Calculated properties

AlCu (No. 123), V_{Cu}^×, copper-rich, 32 atoms/cell / revPBE (remark: doubtful: it includes the strain energy of another functional's geometry) / defect formation energy: 0.1 eV
rock-salt MgS (Fm-3m), neutral S vacancy, 32-atom cell / r2SCAN+D4 / calculated widest gap near the Fermi level: 1.809 eV / calculated gap between filled and empty levels: 1.809 eV
Cu3BrI2(100) slab (No. 44), 8.5 Å thick layer / DFT-HSE06 / calculated smallest direct gap: 2.950 eV
half-Heusler titanium nickel stannide, Sn_{Ti}^×, 24-site supercell, all Δμ = 0 relative to the elemental phases / DFT (LDA) (remark: doubtful: it includes the strain energy of another functional's geometry) / defect formation energy: 1.6 eV
yttrium monoaluminate (YAlO3) (No. 167) / HSE06@PBE / calculated band gap: 7.0 eV
CsCl-type AgCd, V_{Ag}^×, 32-atom simulation cell / WC / density of states within about 0.4 eV of the Fermi level: 0.290 states/eV per atom
Cu2Bi2Al2S3Cl8 (P63/m) / PBE+D3(BJ) / lattice constant a: 6.543 Å / lattice constant c: 22.96 Å / density: 3.819 g/cm³ / mean distance to the nearest neighbour: 2.238 Å / mean spacing of the layers: 11.48 Å [measured: a = 6.587, c = 22.655 Å (single crystal, single-crystal X-ray diffraction)]
In3Ga2AlP6 (No. 156), Ge_{P} (site 3 of 6), doped with 16.7% germanium / PBE+D3(BJ) / calculated gap between filled and empty levels: 0.000 eV
AgIn, (100) thin film, with a thickness of about 7 Å, orientation given in the ordered crystal's own axes / PW91 / work function: 4.2 eV
AuCu3-type ScIn3(111) slab (No. 221), 10.3 Å thick layer / revPBE / density of states within about 0.2 eV of the Fermi level: 0.541 states/eV per atom
Fe5Ni(11-20) slab (No. 166), 7.8 Å thick layer / MEAM (force field) / surface energy: 1.0 J/m²
NaLaOSe (No. 160), V_{Se}^×, 28-site supercell, all Δμ = 0 relative to the elemental phases / SevenNet-0 (machine-learned potential) / defect formation energy: 2.8 eV
zinc-blende GaP (F-43m) / DFT-PBE / longitudinal speed of sound in a polycrystal: 6.053 km/s / transverse speed of sound in a polycrystal: 3.601 km/s / elastic Debye temperature: 431.4 K [measured: longitudinal speed of sound 6.32 km/s (298 K), transverse speed of sound 3.75 km/s, Debye temperature 436 K (calorimetric, low-temperature limit)]
gold (Au) (No. 139), Mn_{Au}, 1-in-27 doping, with +1.6% equibiaxial strain parallel to (001) / DFT-PBEsol / substitution energy: 2.1 eV
Si4C3Ge (No. 115), V_{Si}^× (next to 4 C), 32-atom simulation cell / r2SCAN+SOC / density of states within about 0.4 eV of the Fermi level: 0.157 states/eV per atom
ZrTa2C3 (Immm), (010) surface, 6.8 Å film / DFT-PBE / work function: 3.3 eV